DFT results

With HSE06, we obtain for TiAu4 (space group Pnma) (+1.5% biaxial strain in the (001) plane) a theoretical E_gap of 0.00 eV.
Calculations on orthorhombic PdNaCsSe2 (space group Imm2) with HSE06 yield a theoretical E_gap of 1.64 eV.
Calculations on monoclinic Ti4MoNbSi2C8 (space group Pm) with HSE06 yield a theoretical E_gap of 0.00 eV.
Calculations on monoclinic C3H9ClPb (space group P21/m) (P = 4 GPa) with GLLB-SC yield a theoretical E_gap of 6.14 eV.
With PBEsol, we obtain for tetragonal Sn2Co (space group I4/mcm) ([100] axis strained uniaxially by +1%) a theoretical E_gap of 0.00 eV.
With rSCAN, we obtain for ε-FeSi-type NiSi a theoretical E_gap of 0.00 eV. Experiment gives NiSi (Pnma) a band gap of 0 eV (a metal, no gap).
Calculations on cuprite (Cu2O) (applied [110]–[001] shear of +6.75%) with BEEF-vdW yield a theoretical E_gap of 0.44 eV. Experiment gives unstrained Cu2O (Pn-3m) a band gap of 2.2 eV (0 K).
With PBE0, we obtain for trigonal ZnCd5Se3Te3 (space group P3m1) a theoretical E_gap of 1.71 eV.
Calculations on tetragonal RuLuCa2O6 (space group P4/mmm) with HSE06 yield a theoretical E_gap of 0.00 eV.
With r²SCAN, we obtain for trigonal ordered Cs0.5Na0.5Te0.5Se0.5 (space group P3m1) a theoretical E_gap of 0.68 eV.
With DD-r2SCANH, we obtain for Ga4B3N7 (space group R3) a theoretical E_gap of 5.27 eV.
With HSE06, we obtain for rhombohedral Fe17La2 (space group R-3m) a theoretical E_gap of 0.00 eV.
Calculations on rhombohedral Co9TaHf2 (space group R-3m) (+0.75% (0001) biaxial strain) with r²SCAN yield a theoretical E_gap of 0.00 eV.
Calculations on monoclinic ScBiSn2Se2S3 (space group Cm) (+3.6% (001) biaxial strain) with HSE06 yield a theoretical E_gap of 1.05 eV.
With r2SCAN+SOC, we obtain for orthorhombic ordered Ag2In0.5Ga0.5 (space group Cmcm) a theoretical E_gap of 0.00 eV.
With LAK, we obtain for KYNb2O6 (space group I-42m) a theoretical E_gap of 0.00 eV.
Calculations on cubic ordered GaAs0.75Sb0.25 (space group P-43m) with PBEsol yield a theoretical E_gap of 0.00 eV. Measurements on GaAs0.75Sb0.25 (alloy, F-43m) find a band gap of 1.08 eV (film, 300 K, photoemission).
Calculations on tetragonal SbAlP2 (space group P-4m2) (P = 2 GPa) with r²SCAN yield a theoretical E_gap of 0.00 eV.
Calculations on cubic Tl2Ca6O (space group Fm-3m) with HSE06 yield a theoretical E_gap of 0.00 eV.
With HSE06, we obtain for hexagonal ordered Hg0.5Zn0.5Se (space group P63mc) a theoretical E_gap of 0.47 eV.
With HSE06, we obtain for AgHSe (space group Cc) a theoretical E_gap of 1.58 eV.
With HISS, we obtain for Ta2Ni3PdAu2 (space group I212121) a theoretical E_gap of 0.00 eV.
Calculations on orthorhombic ordered Ir2Si0.5Ge0.5 (space group Pmn21) (applied [100]–[001] shear of +3.6%) with r²SCAN yield a theoretical E_gap of 0.00 eV.
With HSE12, we obtain for monoclinic C10H8As3O6Nb (space group C2) a theoretical E_gap of 2.72 eV.
With mBEEF, we obtain for trigonal CdCa2O3 (space group P-3m1) (lattice fixed to that of Ca2MgO3) a theoretical E_gap of 3.54 eV.
Calculations on rhombohedral ZnGaInO4 (space group R3m) (+1% (10-10) biaxial strain) with PBEsol+D3 yield a theoretical E_gap of 1.22 eV. In experiments on unstrained ZnGaInO4 (R-3m), the band gap is 3.5 eV (single crystal).
With HSE06+D3, we obtain for bromoform (CHBr3) (space group P63) (P = 2 GPa) a theoretical E_gap of 4.96 eV.
With HISS, we obtain for tetragonal Ni9FeHf2 (space group P4/mmm) a theoretical E_gap of 0.00 eV.
With PBEsol, we obtain for BaScRhO6 (space group P312) a theoretical E_gap of 0.00 eV.
Calculations on C4I4S3 (space group P-1) with HSE06+D3(BJ) yield a theoretical E_gap of 1.64 eV.
With SCAN0, we obtain for trigonal ordered Ga0.25Al0.75Sb0.25As0.75 (space group P3m1) (biaxially strained by +2.4% in the (0001) plane, cell otherwise fixed) a theoretical E_gap of 1.29 eV.
Calculations on monoclinic ZrAl2BaO6 (space group P21/c) (-1.2% (001) biaxial strain) with HSE06@PBE yield a theoretical E_gap of 5.77 eV.